DFT results

| Formula | Space group | System | Functional | Remark | Result | expt. |
|---|---|---|---|---|---|---|
| Fe7Os intermetallic | Im-3m, no. 229 | (111) face | r2SCAN | - | surface energy γ 2.83 J/m2 | - |
| Ta8Ru intermetallic | I4/mmm, no. 139 | - | RPBE | +1.89 eV on another face | ΔE_H* − ΔE_N* (RPBE) 1.322 eV | - |
| Cd2OTe | I-42d, no. 122 | - | HSE06 | - | calculated minimum direct band gap 0.62 eV; calculated energy gap including spin-orbit interaction 0.43 eV; D_calc 6.42 g/cc; signed distance to the hull of all other phases (positive above) 108 meV/atom | - |
| K2Mg3SiP4 | C222, no. 21 | - | HSE06 | - | calculated minimum direct band gap 2.48 eV | - |
| Sn2TaNb(PO4)6 | R3, no. 146 | - | r2SCANh | - | formation enthalpy -2.48 eV per atom | - |
| copper mercury cadmium telluride CuHg3Cd8Te12 | P1, no. 1 | - | r2SCAN+rVV10 | - | shear modulus G 12 GPa; Young's modulus of elasticity 32 GPa | - |
| Pd8ReSe15 | P1 | - | r2SCAN+rVV10 | - | magnetic moment 0.00 Bohr magnetons per atom | - |
| ZnAl2O4 spinel | Fd-3m, no. 227 | - | r2SCAN | - | average volume per atom 9.4 Å3/atom | volume = 9.44 Å³/atom (diffraction) |
| half-Heusler YPtBi(111) surface | - | - | r2SCAN+rVV10 | - | surface energy γ 1.51 J/m2 | - |
| thallium vanadium oxide Tl3VO4 | Imm2, no. 44 | - | r2SCAN+rVV10 | - | magnetic moment 0.00 Bohr magnetons per atom | - |
| Hf3Ga2Sb | Pbcm | (100) surface | r2SCAN | - | r²SCAN adsorption energy of H -0.96 eV; r2SCAN-calculated adsorption energy E_ads for CO -2.33 eV; ΔE(H*) − ΔE(CO*) computed with r2SCAN 1.37 eV | - |
| Cd(SH)Cl | P6_3mc, no. 186 | - | r2SCAN+rVV10 | - | D_calc 3.73 g/cc; signed distance to the hull of all other phases (positive above) 48 meV/atom; E_coh 2.78 eV per atom | - |
| BiInTeO6 | P-31c, no. 163 | - | HSE06 with spin-orbit coupling where it matters, at 300 K | - | electron density-of-states effective mass (HSE06) 0.49 mₑ | - |
| gadolinium ruthenium oxide Gd3RuO7 | Cmcm, no. 63 | - | r2SCAN+rVV10 | - | bulk modulus B 151 GPa | - |
| Zr4SiAs(112) surface | P4/mcc, no. 124 | - | r2SCAN | - | E_vac − EF 3.40 eV | - |
| MgCN2 | R-3m | - | derived from HSE06, and from the study of self-trapping (r2SCAN+rVV10, with the carrier's self-interaction removed), with any spin-orbit correction | - | calculated bandgap with any SOC correction, minus the depth of the hole polaron level 4.16 eV | - |